At the HSE03 level, rutile-type SiO$_{2}$ (P = 9 GPa) shows a calculated E$_{gap}$ of 7.30 eV. In experiments on SiO2 (P42/mnm) at ambient pressure, the optical gap is 8.75 eV (single crystal, 290 K, optical absorption threshold). According to WC, Nb2CN (space group Cmmm) (P4/mmm order) has a density of states N(E) averaged over approximately E$_{F}$ ± 0.4 eV of 0.418 states/eV per atom. According to DFT (r2SCAN), ThRu$_{3}$Si$_{2}$ (space group #191) (ε$_{biax}$ = +2% in the (11$\bar{2}$0) plane) has a unit-cell parameter a of 5.706 Å, a length of lattice vector c of 3.631 Å, a mass per unit volume of 9.768 g cm⁻³, an average nearest-neighbor distance of 2.571 Å, a shortest Th nearest-neighbour distance of 3.240 Å and a maximum distance from Th to its first-shell neighbors of 3.631 Å. At the LAK level, CdHg$_{2}$ZnTe$_{4}$ (space group #25) shows an electron band mass of 0.04 mₑ. At the DFT (r2SCAN) level, Ag$_{2}$CuIn (space group #156) ([11$\bar{2}$0], [0001] shear strain component = +6.75%) shows a density of states N(E) averaged over approximately E$_{F}$ ± 0.2 eV of 0.264 states/eV per atom, an average band velocity magnitude at E$_{F}$ of 10.57 10⁵ m/s, an energy relative to the unstrained structure of 7.167 meV per atom and a shear stress of 1.697 GPa. According to PBE+D3(BJ), ZrPtS$_{2}$Se$_{2}$ (space group #12) (+1% biaxial strain in (100), no Poisson relaxation) has an energy relative to the unstrained structure of 1.508 meV per atom and a half-trace of the in-plane stress tensor (compression negative) of 1.339 GPa. According to BLYP, FeCoNi (space group Imm2) has an enthalpy of formation of 0.00 eV/atom. According to GFN1-xTB (tight binding), InAl$_{4}$P$_{5}$ (space group #160) (ε_[0001] = -3%, uniaxial) has an energy relative to the unstrained structure of 7.210 meV per atom and a uniaxial tensile stress (negative in compression) of -3.417 GPa.